DFT results

compound, symmetry, system, functional, remark, calculated E_g [eV], experimental value
WSeTe, P63mc, -, PBE+D3(BJ), -, 0.69, -
EuMg2Bi2, P-3m1, (0001) in-plane biaxial strain of +0.8%, DFT (r2SCAN), -, 0.00, "unstrained EuMg2Bi2 (P-3m1): band gap 0.3 eV (powder, thermal gap from Arrhenius fit of intrinsic resistivity)"
wurtzite indium phosphide, -, -, GW (G0W0 from PBE), -, 0.96, "InP (P63mc): band gap 1.42 eV (nanostructure, 300 K, photoluminescence)"
TaGa3, I4/mmm, at 6 GPa, PW91, -, 0.00, -
BiPbGeTaO6, F-43m, -, WC, -, 0.00, -
rutile titanium dioxide, P42/mnm, -, hybrid DFT (HSE06), -, 3.33, "band gap 3.1 eV (rutile, nominal reported gap)"
Mo2RhNiAl4, R-3m, -, DFT (LDA), -, 0.00, -
InGa3Al2N6, Cm, -, DFT (PBEsol), -, 1.63, -
SrCdF4, R-3m, -, RPBE, -, 4.42, -
cadmium iodide, -, "2D sheet, biaxial strain ε_∥ = +2%", DFT (r2SCAN), -, 2.99, -
Ga2PAs, P3m1, +3% shear strain between [11-20] and [1-100], DFT (PBEsol), -, 0.71, "unstrained GaP0.5As0.5 (alloy, F-43m): band gap 2.05 eV"
In3P2Sb, P3m1, -, PBE+D4, -, 0.00, -
ordered In0.5Ga0.5Sb, P3m1, (10-10) in-plane biaxial strain of -2%, hybrid DFT (HSE06), "doubtful: the step to a band edge, which was taken from another method's bands, may not hold here", 0.00, "unstrained In0.5Ga0.5Sb (alloy, F-43m): band gap 0.43 eV"
ferroselite (iron diselenide), -, -, AM05, doubtful, 0.31, band gap 0.9 eV
CdZn2SeTe2, Cm, (010) in-plane biaxial strain of -2.4%, PBE0@PBE, -, 2.31, -
Cs4HfSnCl12, R-3m, "+3% biaxial strain in the (10-10) plane, other dimensions held", HSE06@PBE, -, 4.37, -
TiIr2PtSi4, Pm, -3% uniaxial deformation along [010], WC, -, 0.00, -
tin monoxide, F-43m, -, hybrid DFT (HSE06), -, 0.00, "SnO (P4/nmm): band gap 0.7 eV (indirect, approximate)"
Ba2TiSnO6, P4/mmm, +2.4% uniaxial deformation along [001], HSEsol, -, 2.95, -
Heusler MnNi2Sn, Fm-3m, +2% uniaxial deformation along [110], revPBE, -, 0.00, -
ordered Mg0.75Cd0.25F2, C2/m, at the lattice parameters of Mg3ZnF8, DFT (PBE), -, 5.41, -
Cr2In, I4/mmm, +1.8% [100]/[001] shear strain, DFT (r2SCAN), -, 0.00, -
yttrium tantalate, P-4m2, -, PBE0@PBE, -, 5.05, YTaO4 (phase not stated): optical gap 5.0 eV (luminescence excitation spectrum)
NbMo2S3Se3, P3m1, (0001) in-plane biaxial strain of +2.25%, PBE+D3(BJ), -, 0.00, -